Computed values

strontium tin arsenide SrSn2As2 (space group R-3m), biaxially strained by +0.8% in the (0001) plane | DFT (PBEsol) | lattice constant a 4.253 Å | lattice constant c 26.20 Å | density 5.765 g/cm³ | mean distance to the nearest neighbour 2.864 Å | shortest distance from Sn to its first shell of neighbours 2.800 Å | longest distance from Sn to its first shell of neighbours 2.800 Å [experiment: unstrained SrSn2As2 (R-3m): a = 4.204, c = 26.726 Å (diffraction)]
antifluorite K2Te | r2SCAN meta-GGA | lattice constant a 8.187 Å | density 2.491 g/cm³ | mean distance to the nearest neighbour 3.545 Å | shortest distance from K to its first shell of neighbours 3.545 Å | longest distance from K to its first shell of neighbours 3.545 Å [experiment: a = 8.15 Å (fluorite, X-ray diffraction), density 2.51 g/cm³ (fluorite, X-ray)]
Sn3GeO8 (space group C2/m) | DFT (PBEsol) | lattice constant a 9.313 Å | lattice constant b 6.278 Å | lattice constant c 4.710 Å | density 6.714 g/cm³ | mean distance to the nearest neighbour 1.968 Å | β of the conventional cell 90.22 °
Ti-Ga-Al compound Ti2GaAl (space group Pmm2) | DFT-LDA | lattice constant a 2.763 Å | lattice constant b 5.519 Å | lattice constant c 11.80 Å | density 5.328 g/cm³ | mean distance to the nearest neighbour 2.748 Å | shortest distance from Ti to its first shell of neighbours 2.739 Å
hafnium niobium nitride HfNb5N6 (space group P-6m2) | DFT (PBEsol) | lattice constant a 2.979 Å | lattice constant c 16.49 Å | density 9.524 g/cm³ | mean distance to the nearest neighbour 2.194 Å | shortest distance from Nb to its first shell of neighbours 2.176 Å | longest distance from Nb to its first shell of neighbours 2.205 Å
tantalum sulfide Ta3S4 (space group C2/m), +1% [100] uniaxial strain | DFT (PBE) | lattice constant a 13.72 Å | lattice constant b 3.237 Å | lattice constant c 6.064 Å | density 9.054 g/cm³ | mean distance to the nearest neighbour 2.485 Å | shortest distance from Ta to its first shell of neighbours 2.460 Å
Si3Sn (space group P-4m2), biaxially strained by +0.8% in the (001) plane | DFT (PBE) | lattice constant a 4.095 Å | lattice constant c 5.754 Å | density 3.493 g/cm³ | mean distance to the nearest neighbour 2.464 Å | shortest distance from Sn to its first shell of neighbours 2.587 Å | longest distance from Sn to its first shell of neighbours 2.587 Å
ReW3S4Se4 (space group P3m1), biaxially strained by -2% in the (0001) plane | r2SCAN+D3(BJ) | lattice constant a 3.170 Å | lattice constant c 25.68 Å | density 8.784 g/cm³ | mean distance to the nearest neighbour 2.435 Å | shortest distance from W to its first shell of neighbours 2.398 Å | longest distance from W to its first shell of neighbours 2.515 Å
barium strontium titanium oxide BaSrTi2O6 (space group P4mm), biaxially strained by +1.6% in the (001) plane | DFT (PBE) | lattice constant a 5.700 Å | lattice constant c 3.997 Å | density 5.328 g/cm³ | mean distance to the nearest neighbour 2.101 Å | shortest distance from O to its first shell of neighbours 1.848 Å | longest distance from O to its first shell of neighbours 2.019 Å
HfZrN2 (space group C2/m), C2/m order with 50% unlike pairs | DFT (PBE) | lattice constant a 10.71 Å | lattice constant b 3.228 Å | lattice constant c 11.19 Å | density 10.39 g/cm³ | mean distance to the nearest neighbour 2.262 Å | β of the conventional cell 100.1 °
tungsten molybdenum oxide W2MoO9 (space group P4/mmm), P = 7.5 GPa | DFT (PBE) | lattice constant a 3.790 Å | lattice constant c 11.37 Å | density 6.178 g/cm³ | mean distance to the nearest neighbour 1.894 Å | shortest distance from O to its first shell of neighbours 1.888 Å | longest distance from O to its first shell of neighbours 1.900 Å
GeSi2N4 (space group P21/m), biaxially strained by +1% in the (100) plane | DFT (PBE) | lattice constant a 7.763 Å | lattice constant b 3.013 Å | lattice constant c 7.897 Å | density 3.840 g/cm³ | mean distance to the nearest neighbour 1.763 Å | shortest distance from N to its first shell of neighbours 1.741 Å
fluorite-type Al2Au, P = 4 GPa | DFT (PBEsol) | lattice constant a 5.937 Å | density 7.963 g/cm³ | mean distance to the nearest neighbour 2.571 Å | shortest distance from Au to its first shell of neighbours 2.571 Å | longest distance from Au to its first shell of neighbours 2.571 Å | change in volume -3.170 % [experiment: Al2Au (Fm-3m) at ambient pressure: a = 5.999 Å (XRD); Al2Au (C1, Fm-3m) at ambient pressure: density 7.5 g/cm³]
zirconium chromium silicide ZrCrSi2 (space group Immm) | DFT (PBE) | lattice constant a 5.100 Å | lattice constant b 8.016 Å | lattice constant c 17.48 Å
hafnium zirconium nitride Hf3ZrN2 (space group Amm2), P = 5 GPa | r2SCAN meta-GGA | lattice constant a 3.232 Å | lattice constant b 7.449 Å | lattice constant c 7.533 Å | density 11.99 g/cm³ | mean distance to the nearest neighbour 2.210 Å | shortest distance from Zr to its first shell of neighbours 2.244 Å
CuSbTe2 (space group R3m) | DFT (PBE) | lattice constant a 4.419 Å | lattice constant c 23.12 Å | density 5.612 g/cm³ | mean distance to the nearest neighbour 2.709 Å | shortest distance from Cu to its first shell of neighbours 2.575 Å | longest distance from Cu to its first shell of neighbours 2.674 Å